DFT results

compound, symmetry, system, method, calculated band gap [eV], experiment
monoclinic Ba₂Ag₂S₂Se, "C2/m, monoclinic", -, HSE06, 1.96, -
tetragonal silver gallium telluride, "I4̄2d, tetragonal", at 2 GPa, GLLB-SC, 0.98, AgGaTe2 (I-42d) at ambient pressure: band gap = 1.32 eV